Simulation summary

Crystal  Symmetry  Case  experiment  Functional  Remark  Highest zone-center phonon [cm-1]
KNbO3  P4mm  -1.5% uniaxial strain along [001]  unstrained KNbO3 (orthorhombic perovskite, Amm2): highest zone-centre phonon = 602 cm⁻¹ (ceramic, 300 K, Raman scattering)  DFT (PBEsol)  without LO-TO splitting  563